Simulation summary

β-mercuric sulfide, uniaxial strain ∥ [001]: -1% / HSEsol / volume 25.1 Å^3/atom [measured: unstrained HgS (F-43m): volume = 25.05 Å³/atom (diffraction)]